| crystal | space group | case | theory | remark | result | observed |
|---|---|---|---|---|---|---|
| tetragonal Bi2FeAlO6 | P4/mmm | P = 6 GPa | r²SCAN | doubtful | largest local spin magnetic moment μ_spin 2.034 μB | - |
| tetragonal CaHfO2S | P4/mmm | P = 9 GPa | GGA-PBE | - | V/N 16.0 Å3/atom | - |
| trigonal Sc2Ge2S5 | P-3m1 | - | vdW-DF-cx | - | calculated direct gap Eg,dir 0.936 eV | - |
| Hf2NbTiO8 | P-42m | +1.5% biaxial strain in the (001) plane | SevenNet-0 (machine-learned potential) | - | V/N 11.1 Å3/atom | - |
| tetragonal Li2YInO4 | I-4m2 | - | r²SCAN | doubtful: the cell is unstable against strain in DFT | elastic stiffness coefficient c11 -32.76 GPa; elastic stiffness coefficient c12 395.4 GPa; elastic stiffness coefficient c13 76.40 GPa; elastic stiffness coefficient c33 71.62 GPa; elastic stiffness coefficient c44 66.40 GPa | - |
| w-BN | P63mc | [0001] axis strained uniaxially by +1% | GGA-PBEsol | - | ⟨ε⊥⟩ -0.054 % | - |
| BaPd2CTe | P4mm | - | rSCAN | - | DOS within ~0.2 eV of EF 0.378 states/eV per atom | - |
| cubic SrRuO3 | - | - | MACE-MPA-0 (machine-learned potential) | - | bulk modulus B0 171 GPa | SrRuO3 (Pnma): bulk modulus = 171.7 GPa (polycrystal, 97% dense, ultrasonic pulse-echo) |
| ilmenite KSbO3 | - | +4.5% shear deformation between [0001] and [11-20] | MACE-MPA-0 (machine-learned potential) | - | strain energy Es 2.304 meV per atom; shear stress 1.035 GPa | - |
| cubic NaBi2 | Fd-3m | - | DFT-LDA | - | V/N 33.2 Å3/atom | - |
| orthorhombic IrWO5 | Amm2 | [010] axis strained uniaxially by -1% | r²SCAN | - | maximum first-shell bond length around oxygen 2.073 Å; ⟨ε⊥⟩ 0.180 % | - |
| Na6SiO | P-6m2 | - | GGA-PBEsol | - | E_form -0.23 eV/atom | - |
| Pt4SiGe3 | Pm | -0.5% biaxial strain in the (100) plane | GGA-PBEsol | - | calculated band gap 0.00 eV | - |
| RbK2FeO3 | C2/m | - | r²SCAN | - | total magnetic moment per atom 0.00 μB/atom | - |
| rhombohedral Co4GeSi3 | R3 | +2% uniaxial deformation along [11-20], cell otherwise fixed | r²SCAN | - | strain energy Es 4.927 meV per atom; longitudinal stress in uniaxial tension (+) or compression (−) 7.138 GPa | - |
| orthorhombic In6P5As | C222 | under biaxial strain of -1.6% in the (001) plane | HSE06@PBE | - | calculated direct gap Eg,dir 0.899 eV | - |